Computed values

Task: estimate the r2SCAN+rVV10 result for SrCa<sub>3</sub>Sb<sub>4</sub>S<sub>8</sub>F<sub>4</sub> in P1, no. 1.
Answer: E<sub>f</sub> -2.0 eV atom⁻¹

Q: What does r2SCAN give for Li<sub>5</sub>Ti<sub>4</sub>Nb<sub>5</sub>SiO<sub>25</sub> in P1, no. 1?
A: The E<sub>f</sub> is -2.9 eV atom⁻¹.

Task: estimate the r2SCAN result for Heusler Rh<sub>2</sub>MnAl.
Answer: E<sub>f</sub> -0.8 eV atom⁻¹

Task: estimate the r2SCAN result for Zr<sub>2</sub>ZnO in P6<sub>3</sub>/mmc, no. 194.
Answer: E<sub>f</sub> -1.4 eV atom⁻¹

Experimentally, BP (F-43m) has a formation enthalpy of -115 kJ/mol, or -0.598 eV per atom (give or take 0.024, from β-rhombohedral boron and white phosphorus, at 298 K, by fluorine combustion calorimetry).
Task: estimate the HSE06+D3 result for c-BP.
Answer: E<sub>f</sub> -0.5 eV atom⁻¹

Task: estimate the r2SCAN result for Cs<sub>8</sub>RbAuO in Cmcm, no. 63.
Answer: E<sub>f</sub> -0.4 eV atom⁻¹

Task: estimate the r2SCAN result for Mg<sub>2</sub>Si<sub>3</sub>O<sub>8</sub> in C2/m, no. 12.
Answer: E<sub>f</sub> -2.9 eV atom⁻¹

Task: estimate the r2SCAN+rVV10 result for CdGa<sub>4</sub>Bi<sub>4</sub>S in R3m, no. 160.
Answer: E<sub>f</sub> -0.1 eV atom⁻¹

Q: What does r2SCAN give for Sr<sub>3</sub>Sc<sub>2</sub>Si<sub>3</sub>O<sub>12</sub> in Ia-3d, no. 230?
A: The E<sub>f</sub> is -3.4 eV atom⁻¹.

Q: What does r2SCANh give for Hf<sub>2</sub>ZrN<sub>4</sub> in Fd-3m, no. 227?
A: The E<sub>f</sub> is -1.9 eV atom⁻¹.

Q: What does r2SCAN give for NaLi<sub>4</sub>F<sub>5</sub> in R-3m, no. 166?
A: The E<sub>f</sub> is -3.1 eV atom⁻¹.

Q: What does r2SCAN give for TaNiB in Pnma, no. 62?
A: The E<sub>f</sub> is -0.7 eV atom⁻¹.